Calculated properties

Crystal  Symmetry  Case  Functional  Remark  Result  experimental value
ordered PdSi0.25Ge0.75  #107  -2.4% uniaxial strain along [100], other dimensions held  WC  -  near-Fermi-level density of states (DOS, window half-width ≈ 0.2 eV) 0.263 states/eV per atom; strain energy 7.503 meV/atom; uniaxial stress (tension positive) -6.937 GPa  -
FeB-type TiSi  Pnma  +2.4% uniaxial strain along [001]  DFT (r2SCAN)  -  near-Fermi-level density of states (DOS, window half-width ≈ 0.2 eV) 0.292 states/eV per atom  -
TaNb2P3  #164  -  DFT-PBEsol  -  near-Fermi-level density of states (DOS, window half-width ≈ 0.2 eV) 0.685 states/eV per atom  -
Al2Cu  #164  -  RPBE  -  near-Fermi-level density of states (DOS, window half-width ≈ 0.2 eV) 0.230 states/eV per atom; mean magnitude of the group velocity on the Fermi surface 10.60 10⁵ m/s  -
TiCo  #221  -  DFT (r2SCAN)  -  near-Fermi-level density of states (DOS, window half-width ≈ 0.2 eV) 0.619 states/eV per atom; mean magnitude of the group velocity on the Fermi surface 4.091 10⁵ m/s; DOS spin polarization near E_F 65.98 %; largest atomic spin magnetic moment 1.378 μB  -
L10 NiFe  P4/mmm  -  DFT (r2SCAN)  -  near-Fermi-level density of states (DOS, window half-width ≈ 0.2 eV) 0.603 states/eV per atom; mean magnitude of the group velocity on the Fermi surface 5.349 10⁵ m/s; DOS spin polarization near E_F -58.32 %; largest atomic spin magnetic moment 3.103 μB  NiFe (alloy, Fm-3m): ordered moment 2.6 μB (for Fe, neutron diffuse scattering)
CoNiSi  F-43m  -  LDA (VWN)  -  near-Fermi-level density of states (DOS, window half-width ≈ 0.2 eV) 1.551 states/eV per atom; mean magnitude of the group velocity on the Fermi surface 1.985 10⁵ m/s; DOS spin polarization near E_F -56.63 %; largest atomic spin magnetic moment 0.811 μB  -
Si5C4Ge  Imm2  -1% uniaxial strain along [010]  rev-vdW-DF2  -  near-Fermi-level density of states (DOS, window half-width ≈ 0.2 eV) 0.072 states/eV per atom  -
ordered Cd0.5Hg0.5SnS2  #156  -  optB88-vdW  -  near-Fermi-level density of states (DOS, window half-width ≈ 0.2 eV) 0.181 states/eV per atom  -
rocksalt cadmium(II) telluride  -  -  LAK  -  near-Fermi-level density of states (DOS, window half-width ≈ 0.2 eV) 0.292 states/eV per atom; mean magnitude of the group velocity on the Fermi surface 5.172 10⁵ m/s  -
PtAl  #166  -  revPBE  -  near-Fermi-level density of states (DOS, window half-width ≈ 0.2 eV) 0.267 states/eV per atom; mean magnitude of the group velocity on the Fermi surface 9.787 10⁵ m/s  -
Hf2TiN3  #71  -  DFT-PBE  -  near-Fermi-level density of states (DOS, window half-width ≈ 0.2 eV) 0.387 states/eV per atom  -
WVSeTe3  #156  -  DFT-PBE  doubtful  near-Fermi-level density of states (DOS, window half-width ≈ 0.2 eV) 0.168 states/eV per atom; DOS spin polarization near E_F -34.90 %  -
Hg3Li  #194  on the lattice of Hg3Ga  DFT (LDA)  -  near-Fermi-level density of states (DOS, window half-width ≈ 0.2 eV) 0.266 states/eV per atom  -
MgSnAs2  #160  +0.75% uniaxial strain along [11-20]  DFT-PBEsol  doubtful: the k-mesh, or the interpolation on it, may be too coarse  near-Fermi-level density of states (DOS, window half-width ≈ 0.2 eV) 0.076 states/eV per atom  -
NbS2  -  sheet  AM05  -  near-Fermi-level density of states (DOS, window half-width ≈ 0.2 eV) 0.853 states/eV per atom  -
LiWO3  #221  -  LAK  doubtful  near-Fermi-level density of states (DOS, window half-width ≈ 0.2 eV) 0.198 states/eV per atom  -
Ba2TiRuO6  P4/mmm  +0.5% biaxial strain in the (100) plane  rSCAN  -  near-Fermi-level density of states (DOS, window half-width ≈ 0.2 eV) 0.416 states/eV per atom  -
Ti2MoN3  #139  -  DFT-PBE  -  near-Fermi-level density of states (DOS, window half-width ≈ 0.2 eV) 0.557 states/eV per atom  -
CaAl2Si2  #164  -  DFT-PBEsol  -  near-Fermi-level density of states (DOS, window half-width ≈ 0.2 eV) 0.147 states/eV per atom  -
Hf2WSiC4  P3m1  at 4 GPa  DFT-PBEsol  -  near-Fermi-level density of states (DOS, window half-width ≈ 0.2 eV) 0.459 states/eV per atom  -
ordered Sn0.5Ge0.5  #53  +0.5% biaxial strain in the (001) plane  rSCAN  -  near-Fermi-level density of states (DOS, window half-width ≈ 0.2 eV) 0.068 states/eV per atom; strain energy 0.406 meV/atom; average in-plane stress (tensile positive) 0.454 GPa  -
Cu6Ir3Pt  #187  -2.4% biaxial strain in the (0001) plane  PW91  -  near-Fermi-level density of states (DOS, window half-width ≈ 0.2 eV) 0.867 states/eV per atom  -
TaNbN  Cm  +4.5% biaxial strain in the (001) plane, other dimensions held  DFT-PBEsol  -  near-Fermi-level density of states (DOS, window half-width ≈ 0.2 eV) 0.401 states/eV per atom; strain energy 95.16 meV/atom; average in-plane stress (tensile positive) 23.91 GPa  -